{"compound": "Li2MgSiS4", "space_group": "I-4", "system": "+1% biaxial strain in the (001) plane", "method": "r²SCAN", "atomic volume [Å³/atom]": 20}
{"compound": "LuFeGe2", "space_group": "Cmcm", "system": "-1.5% biaxial strain in the (001) plane", "method": "HSE06", "total energy per atom referenced to zero strain [meV/atom]": 1.304, "mean in-plane normal stress in the tension-positive convention [GPa]": -0.783}
{"compound": "Ag1 F2", "space_group": "Cmce, no. 64", "system": "biaxial ε∥ = +1.5%, (010) plane", "measured": "unstrained Ag1 F2 (Pbca): volume = 13.59 Å³/atom (diffraction)", "method": "LDA", "atomic volume [Å³/atom]": 13}
{"compound": "3R-CuInO2", "system": "uniaxial [1-100] strain of -0.5%", "method": "LDA", "total energy per atom referenced to zero strain [meV/atom]": 0.137, "uniaxial stress σ (positive in tension) [GPa]": -0.656}
{"compound": "Co1 Cu1 Fe1 Ni1", "space_group": "Pmm2, no. 25", "method": "CHGNet 0.3.0 (machine-learned potential)", "atomic volume [Å³/atom]": 11}
{"compound": "CH3SnNO", "space_group": "Pnma, no. 62", "method": "r²SCAN+D3(BJ)", "formation energy per atom [eV/atom]": -0.2}
{"compound": "KYHfTiO6", "space_group": "F-43m", "system": "on the lattice of KLaHfTiO6", "method": "HSE06", "calculated Eg [eV]": 3.7}
{"compound": "Cu2 Mg1 S1 Se3 Si1", "space_group": "Cm, no. 8", "method": "GGA-PBEsol", "calculated Eg [eV]": 1.0}
{"compound": "Al2 Bi1 Sb1", "space_group": "P-4m2, no. 115", "method": "PET-OMAD-S (machine-learned potential)", "formation energy per atom [eV/atom]": 0.0}
{"compound": "Ba1 La1 O6 Sr1 Ta1", "space_group": "Cm, no. 8", "system": "uniaxial [001] strain of +3%", "method": "AM05", "calculated Eg^dir [eV]": 3.746}
{"compound": "Ni1 O4 Zn2", "space_group": "Imma, no. 74", "method": "SevenNet-0 (machine-learned potential)", "atomic volume [Å³/atom]": 11}
{"compound": "Ge1 O14 Sc4 Si3", "space_group": "R-3m, no. 166", "method": "MS-B86bl", "calculated Eg^dir [eV]": 4.285}
{"compound": "AgAu4AlSn2", "space_group": "Pmm2", "method": "r²SCAN", "formation energy per atom [eV/atom]": 0.0}
{"compound": "Ag1 Pt7", "space_group": "R-3m, no. 166", "method": "GGA-PBEsol", "formation energy per atom [eV/atom]": 0.0}
{"compound": "C14 TaCo2", "space_group": "P6_3/mmc, no. 194", "system": "biaxial ε∥ = +2.4%, (10-10) plane", "method": "r²SCAN", "calculated Eg [eV]": 0.0}
{"compound": "B4 Ga3 O12 Y1", "space_group": "R32, no. 155", "system": "pressure: 16 GPa", "method": "HSE06", "atomic volume [Å³/atom]": 9}